Pb3O2(SO4) (P21/m): theory against experiment

### Density
| source | value | notes |
|---|---|---|
| rev-vdW-DF2 | 7.53 g/cm³ | calculated |
| r2SCAN+rVV10 | 7.77 g/cm³ | calculated |
| DFT-r2SCAN | 7.5 g/cm³ | calculated |
| experiment | 7.59 g/cm³ | β, monoclinic |

### Volume
| source | value | notes |
|---|---|---|
| rev-vdW-DF2 | 16.53 Å³/atom | calculated |
| DFT-r2SCAN | 16.59 Å³/atom | calculated |
| DFT (LDA) | 15.33 Å³/atom | calculated |
| r2SCAN+rVV10 | 16.03 Å³/atom | calculated |
| experiment | 16.23 Å³/atom | diffraction |

### Formation energy
| source | value | notes |
|---|---|---|
| r2SCAN+rVV10 | -1.505 eV/atom | calculated |
| DFT-r2SCAN | -1.466 eV/atom | calculated |
| rev-vdW-DF2 | -1.482 eV/atom | calculated |
| DFT (LDA) | -1.516 eV/atom | calculated |
| experiment | -334.4 kcal/mol, or -1.45 eV/atom | formation enthalpy, 298 K |
| experiment | -1373.1 kJ/mol, or -1.4231 eV/atom | formation enthalpy, 298 K |